Computed values

Within PBEsol, LiPdH [P4/mmm] is found to have an E_f of -0.4 eV per atom.

LiPd2B [R-3m] was studied in r2SCAN, where its E_f equals -0.2 eV per atom.

Within r2SCAN+D4, Zr2PNI2 [P21/m] is found to have an E_f of -1.4 eV per atom.

RbSbF4 [P21/m] was studied in HSE06, where its E_f equals -2.6 eV per atom.

Within r2SCAN, BaMnSbF [P4/nmm] is found to have an E_f of -2.1 eV per atom.

In experiments on Ag2O2 (P21/c), the formation enthalpy is -24.28 kJ/mol, or -0.06291 eV/atom. AgO [R-3] was studied in r2SCAN, where its E_f equals -0.1 eV per atom.

Within r2SCAN, Ru3Be [P4/nmm] is found to have an E_f of -0.1 eV per atom.

ReAlSi [Pnma] was studied in r2SCAN, where its E_f equals -0.5 eV per atom.

cubic perovskite CsMgCl3 [Pm-3m] was studied in r2SCAN, where its E_f equals -2.3 eV per atom.

Au3TlPbSb2 [R-3m] was studied in r2SCAN, where its E_f equals 0.0 eV per atom.

Measurements on ZrCl2 (phase not stated) find a formation enthalpy of -1.734 eV/atom (298.15 K). 3R-ZrCl2 [R3m] was studied in r2SCAN+rVV10, where its E_f equals -2.0 eV per atom.

Within r2SCAN, Rh2Pd4H [P-3m1] is found to have an E_f of 0.0 eV per atom.

Within HSE06, HgPt2S3 [I-4m2] is found to have an E_f of -0.4 eV per atom.

Cs2Zn10P3Br13 [Cm] was studied in r2SCAN+rVV10, where its E_f equals -1.0 eV per atom.

Experimentally, LiAlO2 (P41212) has a formation enthalpy of -1190 kJ/mol (298 K, Kubaschewski's thermochemical tables). tetragonal gamma-LiAlO2 was studied in r2SCAN, where its E_f equals -3.0 eV per atom.

AgLu2CuSe4 [Pmn21] (spin-restricted) was studied in r2SCAN+D4, where its E_f equals -1.3 eV per atom.